Calculated properties

Fe2UO6 (P-31m) by r2SCAN+U → volumetric mass density 7.12 g/cm3
BiPd6Gd (Fm-3m, #225) by r²SCAN (remark: the magnetic order is undecided) → net magnetization 0.9 Bohr magnetons per atom
NiCo3Mg2 (P63/mmc, #194) by r²SCAN → net magnetization 0.8 Bohr magnetons per atom
PdSr2H4 (R3m, #160) by HSE06 → calculated smallest direct gap 1.89 eV
Cs2PdGeCl6 (Fm-3m) by r2SCAN+rVV10 → enthalpy of formation -1.5 eV per atom
LaOBr (P4/nmm) by DD-r2SCANH with spin-orbit coupling → calculated band gap 6.1 eV; vs observed: optical gap = 5.35 eV (powder, diffuse reflectance edge)
CrVO4 (chromium vanadate) (Cmmm, #65) by r2SCAN+U → V/N 10 Å^3/atom; vs observed: CrVO4 (Cmcm): volume = 11.38 Å³/atom (diffraction)
Co4Fe3Si (Im-3m, #229) by PBE → volumetric mass density 7.92 g/cm3, decomposition energy (negative if stable) 20 meV per atom, atomisation energy per atom 5.11 eV per atom, DOS at E_F 0.70 per eV per atom
Ni2BaGe2O8 (P-1, #2), element: Li by r²SCAN → calculated band gap after filling with lithium 3.16 eV
Li3P (lithium phosphide) (Fm-3m, #225), start: r²SCAN by G0W0 from r2SCAN → lowest direct E_g^QP (G0W0 from r2SCAN) 4.62 eV, r2SCAN-based G0W0 direct–fundamental gap difference 1.91 eV
ZrC (zirconium carbide) (P63/mmc, #194) by r²SCAN → volumetric mass density 6.35 g/cm3, atomisation energy per atom 7.36 eV per atom, DOS at E_F 0.167 per eV per atom; vs observed: ZrC (B1, Fm-3m): density = 6.46 g/cm³ (directly measured density); ZrC (NaCl type, Fm-3m): cohesive energy = 7.93 eV per atom
Bi2O2Se (bismuth oxyselenide) (I4/mmm, #139) by DD-r2SCANH with spin-orbit coupling → DD-r²SCANH E_g(min. direct) − E_g(fundamental) 0.84 eV
Ga7Li2 (C2/m, #12) by r²SCAN → net magnetization 0.0 Bohr magnetons per atom
BeV2H6 (Immm, #71) by r²SCAN → net magnetization 0.0 Bohr magnetons per atom
SrRa7O8 (P4/mmm, #123) by r2SCAN+rVV10 (remark: without LO-TO splitting) → highest phonon wavenumber at q = 0 (without LO–TO splitting) 444 cm-1
Ta2Ni2Ru (I4/mmm) by r²SCAN → net magnetization 0.0 Bohr magnetons per atom
YGa3S6 (R3) by r²SCAN → volumetric mass density 3.61 g/cm3, decomposition energy (negative if stable) 94 meV per atom, atomisation energy per atom 4.16 eV per atom
CrB2O4 (P21/c) by r2SCAN+U (remark: the magnetic order is undecided) → largest atomic magnetic moment 3.14 μB, saturation magnetization 0.68 T, magnetic energy difference ΔE = E_other − E_FM (lowest-energy other order) 0.0 meV per magnetic atom
tavorite lithium iron fluorosulfate (P-1, #2), start: r²SCAN by spin-polarised G0W0 from r2SCAN (with PBEsol+U's spin-orbit coupling added) → r2SCAN+G0W0 band gap with SOC 4.89 eV, energy separation between spin-up and spin-down conduction band minima from single-shot GW on r2SCAN with SOC 0.00 eV, onset of unoccupied d states measured from the conduction band bottom (G0W0+SOC, r2SCAN starting point) 0.00 eV
MnB2O4 (I-4, #82), double counting: following, kelvin: 600 by PBEsol+DMFT at 600 K, paramagnetic → DMFT band gap in the paramagnetic phase 6.3 eV, largest long-lived local moment along one axis in paramagnetic DMFT 4.9 μB, largest DMFT instantaneous local moment m_inst along the spin quantisation axis 4.88 μB
Ni3SrO6 (R-3c, #167) by r2SCAN+U → V/N 12 Å^3/atom
Y2NI2F (Pccm, #49) by r2SCAN+D4 → volumetric mass density 5.19 g/cm3, decomposition energy (negative if stable) -38 meV per atom
Co3Mn2O10H4 (Cm, #8) by r2SCAN+rVV10 → V/N 8 Å^3/atom
Zn(OH)2·H2O (Pna21, #33) by r2SCAN+rVV10 → V/N 7 Å^3/atom
TlLa3C (Pm-3m, #221) by r²SCAN → V/N 29 Å^3/atom
Hg2AsI (Pmma, #51) by PBE+D3 → enthalpy of formation -0.1 eV per atom
tetragonal scheelite bismuth vanadate by r2SCAN+U → enthalpy of formation -2.0 eV per atom
AlCr2Ti2C3 MAX phase by r²SCAN → magnitude of the spin polarization at the Fermi level 0.0 %
SrRhSn2 (Cmcm) by r²SCAN → net magnetization 0.0 Bohr magnetons per atom
MnMg2O3 (P2/c, #13) by HSE06 → net magnetization 0.0 Bohr magnetons per atom
BaBe4O5 (Pmn21) by r²SCAN → bulk modulus B_0 113 GPa
UPS (I4mm, #107) by r²SCAN (remark: the magnetic order is undecided) → largest atomic magnetic moment 2.41 μB, saturation magnetization 0.50 T, magnitude of the spin polarization at the Fermi level 73 %, magnetic energy difference ΔE = E_other − E_FM (lowest-energy other order) 2 meV per magnetic atom; vs observed: UPS (P4/nmm): saturation moment per atom = 0.3467 μB (5 K, spontaneous moment from easy-axis magnetisation); UPS (ZrSiS type, P4/nmm): ordered moment = 1.6 μB (for U)